Computed values

When Ni3In2As (R-3m, No. 166) is calculated with r²SCAN, the formation energy is -0.13 eV/atom.
We ran r²SCAN on LaCoPdSb2 (P4/nmm) and found that its volume is 21.0 Å³/atom.
We ran PET-OMat-S+D3(BJ) (machine-learned potential) on Sr3PbS4 (P4/mmm) (on the lattice of Sr3CaS4) and found that its elastic constant C44 is 21.25 GPa, its Poisson's ratio (Hill average) is 0.262, its longitudinal speed of sound in a polycrystal is 4.703 km/s, its transverse speed of sound in a polycrystal is 2.670 km/s and its elastic Debye temperature is 299.0 K.
We ran PBEsol on Mo7Nb (P4/mmm, No. 123) (+1.2% shear strain between [100] and [001]) and found that its density of states within about 0.2 eV of the Fermi level is 0.547 states/eV per atom, its energy relative to the unstrained cell is 0.721 meV/atom and its shear stress is 1.226 GPa.
When Xe (Fm-3m, No. 225) is calculated with DD-PBE0, the calculated band gap is 10.12 eV. Experiment gives Xe (solid, Fm-3m) a band gap of 9.28 eV (exciton absorption spectrum).
When Al3In3PSb5 (Pmm2, No. 25) is calculated with HSE06, the calculated band gap is 0.00 eV.
When CdAsP (C2, No. 5) (on the lattice of CdSbP) is calculated with BEEF-vdW (remark: doubtful: the gap is so narrow that the bands may be crossed or inverted), the calculated smallest direct gap is 0.621 eV.
When ordered Mg0.75Zn0.25Se0.25Te0.75 (P3m1, No. 156) is calculated with r²SCAN, the median energy of the optical transitions is 5.554 eV.
We ran vdW-DF-cx on HNiS2 (Pmn2_1, No. 31) and found that its calculated band gap is 0.00 eV.
When ordered Cd0.6Zn0.4Te (Cm, No. 8) (+1.6% biaxial strain in the (100) plane, other dimensions held) is calculated with r²SCAN, the mean distance to the nearest neighbour is 2.730 Å, the shortest distance from Zn to its first shell of neighbours is 2.661 Å and the longest distance from Zn to its first shell of neighbours is 2.722 Å.
When Sc2STe2 (R-3m) is calculated with rev-vdW-DF2, the density of states within about 0.2 eV of the Fermi level is 0.192 states/eV per atom.
We ran r²SCAN on CdPd7 (Fm-3m, No. 225) (+2.4% biaxial strain in the (110) plane) and found that its volume is 15.8 Å³/atom.
We ran optB86b-vdW+SOC on FeMnRb2C6N6 (Fm-3m, No. 225) (+1% uniaxial strain along [111]) and found that its density of states within about 0.4 eV of the Fermi level is 0.266 states/eV per atom, its largest spin moment on one atom is 0.872 μB and its largest orbital moment on one atom, in size is 0.070 μB.
We ran HSE06 on Au2Sr (P6/mmm, No. 191) and found that its calculated band gap is 0.00 eV.
We ran r²SCAN on IrTaSi (Pnma, No. 62) and found that its density is 15.14 g/cm³, its mean distance to the nearest neighbour is 2.482 Å, its lattice constant a is 6.400 Å, its lattice constant b is 3.780 Å, its lattice constant c is 7.274 Å and its mean distance from the Ta site to its 15 nearest neighbours is 2.949 Å. Experiment gives it a = 6.381, b = 3.787, c = 7.268 Å (diffraction, on the paper's own axes).
We ran optPBE-vdW on SnIrTiLi (F-43m, No. 216) and found that its elastic constant C44 is 88.55 GPa, its Poisson's ratio (Hill average) is 0.303, its longitudinal speed of sound in a polycrystal is 4.844 km/s, its transverse speed of sound in a polycrystal is 2.573 km/s and its elastic Debye temperature is 340.9 K.
We ran PBEsol on Nb3Se (Pm-3n, No. 223) (remark: without LO-TO splitting) and found that its highest zone-center phonon frequency is 294 cm-1.
We ran LDA on BN (P-6m2, No. 187) (remark: doubtful) and found that its hole mass (harmonic mean over directions) is 0.898 m_e.
When CuRh2Ti3 (P-3m1, No. 164) is calculated with MACE-MPA-0 (machine-learned potential), the formation energy is -0.54 eV/atom.
We ran PBEsol+DMFT on AlB2-type TiB2 (P6/mmm) and found that its largest lasting moment of a d shell in the paramagnet is 0.046 μB, its largest instantaneous moment of a d shell is 1.552 μB and its mass enhancement of the quasiparticles is 1.085.
We ran PET-OMat-S (machine-learned potential) on Fe2MgSr3O9 (P3m1, No. 156) and found that its bulk modulus is 106 GPa.
When Pd6LaSb (P4/mmm, No. 123) is calculated with SCAN (remark: doubtful: it includes the strain energy of another functional's geometry), the formation energy is -0.58 eV/atom.
We ran HSE06+BSE on thortveitite-type Sc2Ge2O7 (C2/m, No. 12) (at 9 GPa) and found that its binding energy of the lowest direct exciton is 0.937 eV, its energy of the lowest bright exciton is 5.790 eV, its onset of strong absorption (10 per μm) is 5.820 eV, its reflectance at 589 nm is 11.06 % and its refractive index at 589 nm is 1.997. In experiments on Sc2Ge2O7 (C2/m) at ambient pressure, the refractive index is 1.847.
We ran PBEsol on Mn2NiIn3 (P4/mmm) (+2% biaxial strain in the (110) plane) and found that its strain normal to the (110) plane is -1.612 %.
We ran PBEsol on MnNi14Sn (P4/mmm) and found that its lowest optical phonon at the zone centre (negative if imaginary) is 101.8 cm⁻¹.
When Ga2SiGeO6 (P31m) (at 12 GPa) is calculated with LDA, the hole mass (harmonic mean over directions) is 0.956 m_e.
We ran HSE06 on PdAg3PtNb (C2/m, No. 12) (remark: doubtful: it includes the strain energy of another functional's geometry) and found that its energy relative to the Pm order is 12.22 meV/atom.
We ran HISS on Mo2W3Ta3 (Immm, No. 71) and found that its calculated band gap is 0.00 eV.
We ran PBEsol on CdCa2AsSb (Cmc2_1, No. 36) and found that its formation energy is -0.88 eV/atom.
When VSi (P2_13, No. 198) is calculated with HISS, the density of states within about 0.2 eV of the Fermi level is 0.288 states/eV per atom.
When C2H6Zn (P2_1/c, No. 14) is calculated with r2SCAN+D3(BJ) (remark: doubtful), the lattice constant a is 3.844 Å and the lattice constant c is 7.412 Å. Experiment gives it a = 7.457 Å (single crystal, 150 K, single-crystal X-ray diffraction, on the paper's own axes).
We ran HSE06 on GdLi2Au3 (P4/mmm) (remark: doubtful: it includes the strain energy of another functional's geometry) and found that its formation energy is -0.57 eV/atom.